| crystal | symmetry | system | theory | result | experimental value |
|---|---|---|---|---|---|
| tetragonal AlTaO4 | P-4m2, no. 115 | - | PBE | lattice constant a 3.405 Å; lattice constant c 5.199 Å; density 7.494 g/cm³; mean distance to the nearest neighbour 1.913 Å | AlTaO4 (alumotantite, Pbcn): density = 7.47 g/cm³ |
| orthorhombic CoNiGeSi | Pmc2_1, no. 26 | - | PBE | lattice constant a 3.263 Å; lattice constant b 5.906 Å; lattice constant c 5.284 Å; density 7.121 g/cm³; mean distance to the nearest neighbour 2.307 Å; shortest distance from Si to its first shell of neighbours 2.293 Å | - |
| monoclinic Ni3Cu3Sn2 | Pm, no. 6 | ε_[001] = -0.75%, uniaxial | PBEsol | lattice constant a 5.272 Å; lattice constant b 4.256 Å; lattice constant c 5.282 Å; density 9.639 g/cm³; mean distance to the nearest neighbour 2.536 Å; shortest distance from Ni to its first shell of neighbours 2.524 Å | - |
| WMo7N8 | P2/m | +3% uniaxial strain along [100] | PBE | lattice constant a 5.106 Å; lattice constant b 2.835 Å; lattice constant c 11.37 Å; density 9.761 g/cm³; mean distance to the nearest neighbour 2.170 Å; shortest distance from N to its first shell of neighbours 2.151 Å | - |
| tetragonal CsMn2P2 | I4/mmm, no. 139 | -2.25% (110) biaxial strain | PBE | lattice constant a 3.788 Å; lattice constant c 14.46 Å; density 4.879 g/cm³; mean distance to the nearest neighbour 2.522 Å; shortest distance from Mn to its first shell of neighbours 2.265 Å; longest distance from Mn to its first shell of neighbours 2.265 Å | unstrained CsMn2P2 (I4/mmm): a = 4.095, c = 14.204 Å (298 K, X-ray powder diffraction) |
| rhombohedral TiCrC2 | R-3m, no. 166 | +0.8% (11-20) biaxial strain | PBEsol | lattice constant a 2.943 Å; lattice constant c 14.54 Å; density 5.694 g/cm³; mean distance to the nearest neighbour 2.060 Å; shortest distance from C to its first shell of neighbours 2.041 Å; longest distance from C to its first shell of neighbours 2.129 Å | - |
| trigonal EuCu2GeS4 | P3_121, no. 152 | - | PBE+U | lattice constant a 6.181 Å; lattice constant c 15.30 Å | - |
| orthorhombic Ba2OI2 | Cmmm, no. 65 | ε_[010] = +2%, uniaxial | PBE | lattice constant a 6.128 Å; lattice constant b 15.30 Å; lattice constant c 3.887 Å; density 4.963 g/cm³; mean distance to the nearest neighbour 3.060 Å; shortest distance from Ba to its first shell of neighbours 2.629 Å | - |
| hexagonal ZrTi2 | P6/mmm, no. 191 | +0.5% (0001) biaxial strain | PBEsol | lattice constant a 4.677 Å; lattice constant c 2.962 Å; density 5.532 g/cm³; mean distance to the nearest neighbour 2.788 Å; shortest distance from Ti to its first shell of neighbours 2.700 Å; longest distance from Ti to its first shell of neighbours 3.080 Å | - |
| rhombohedral Mn2Te3 | R-3c, no. 167 | - | PBEsol | lattice constant a 6.657 Å; density 7.433 g/cm³; longest distance from Te to its first shell of neighbours 2.638 Å | - |
| monoclinic WSSe | Cm, no. 8 | ε_[010] = +3%, uniaxial | PBE+D3(BJ) | lattice constant a 12.58 Å; lattice constant b 3.316 Å; lattice constant c 5.538 Å; density 8.576 g/cm³; mean distance to the nearest neighbour 2.446 Å; shortest distance from S to its first shell of neighbours 2.396 Å | - |
| orthorhombic CdSn2O5 | Cmcm, no. 63 | -3% (001) biaxial strain | PBE | lattice constant a 3.860 Å; lattice constant b 10.53 Å; lattice constant c 11.16 Å; density 6.292 g/cm³; mean distance to the nearest neighbour 2.043 Å; shortest distance from Cd to its first shell of neighbours 2.147 Å | - |
| rhombohedral ordered Mg0.4Zn0.6O | R3m, no. 160 | - | PBEsol | lattice constant a 3.232 Å; lattice constant c 39.31 Å; density 4.549 g/cm³; mean distance to the nearest neighbour 1.970 Å; shortest distance from Zn to its first shell of neighbours 1.970 Å; longest distance from Zn to its first shell of neighbours 1.985 Å | - |
| Tl3AsS3 | R3m | - | PBEsol | lattice constant a 9.446 Å; lattice constant c 6.975 Å; density 7.248 g/cm³; mean distance to the nearest neighbour 2.586 Å; shortest distance from As to its first shell of neighbours 2.270 Å; longest distance from As to its first shell of neighbours 2.270 Å | a = 9.571, c = 6.989 Å (single crystal, single-crystal diffraction), density = 7.1 g/cm³ (ellisite, synthetic) |
| ZrGeO4 | I-4m2 | at 2 GPa | PBEsol | lattice constant a 3.806 Å; lattice constant c 10.21 Å; density 5.117 g/cm³; mean distance to the nearest neighbour 1.924 Å; shortest distance from O to its first shell of neighbours 1.883 Å; longest distance from O to its first shell of neighbours 2.424 Å | - |
| orthorhombic SrPbHfTiO6 | Pmm2, no. 25 | ε_[100] = -3.6%, uniaxial | PBEsol | lattice constant a 5.416 Å; lattice constant b 5.685 Å; lattice constant c 4.219 Å; density 7.889 g/cm³; mean distance to the nearest neighbour 2.043 Å; shortest distance from Sr to its first shell of neighbours 2.593 Å | - |
| CdMnCl4 | - | freestanding sheet, uniaxially strained in-plane by -2%, normal to a shortest lattice vector | PBEsol | lattice constant a 3.740 Å; lattice constant b 6.337 Å; mean distance to the nearest neighbour 2.528 Å; height between the outermost atoms 2.872 Å; shortest distance from Cd to its first shell of neighbours 2.601 Å; longest distance from Cd to its first shell of neighbours 2.612 Å | - |
| rhombohedral GeCSi6 | R3, no. 146 | - | r2SCAN | lattice constant a 8.920 Å; lattice constant c 5.599 Å; density 3.268 g/cm³; mean distance to the nearest neighbour 2.134 Å; shortest distance from C to its first shell of neighbours 2.010 Å; longest distance from C to its first shell of neighbours 2.106 Å | - |
| orthorhombic ordered TiSe0.5S0.5 | Pmm2, no. 25 | - | LDA | lattice constant a 3.245 Å; lattice constant b 3.272 Å; lattice constant c 5.680 Å; density 5.693 g/cm³; mean distance to the nearest neighbour 2.465 Å; shortest distance from S to its first shell of neighbours 2.437 Å | - |
| tetragonal Ti8N5 | P-4m2, no. 115 | - | r2SCAN | lattice constant a 4.187 Å; lattice constant c 8.595 Å; density 4.991 g/cm³; mean distance to the nearest neighbour 2.054 Å | - |
| Ba2TiNbO6 | P4/mmm | - | PBE | lattice constant a 4.076 Å; lattice constant c 8.145 Å; density 6.275 g/cm³; mean distance to the nearest neighbour 2.194 Å; shortest distance from Nb to its first shell of neighbours 2.034 Å; longest distance from Nb to its first shell of neighbours 2.038 Å | - |
| trigonal Ga2AlP3 | P3m1, no. 156 | - | LDA | lattice constant a 3.827 Å; lattice constant c 9.373 Å; density 3.622 g/cm³; mean distance to the nearest neighbour 2.340 Å | - |
| rhombohedral AgAl | R-3m, no. 166 | ε_[0001] = +0.8%, uniaxial | PBE | lattice constant a 2.959 Å; lattice constant c 13.47 Å; density 6.577 g/cm³; mean distance to the nearest neighbour 2.821 Å; shortest distance from Ag to its first shell of neighbours 2.821 Å; longest distance from Ag to its first shell of neighbours 2.959 Å | - |
| cubic Sr2MnFeO6 | Fm-3m, no. 225 | 5 GPa | PBE | lattice constant a 7.635 Å; density 5.700 g/cm³; mean distance to the nearest neighbour 2.064 Å; shortest distance from Mn to its first shell of neighbours 1.914 Å; longest distance from Mn to its first shell of neighbours 1.914 Å; change in volume -3.043 % | - |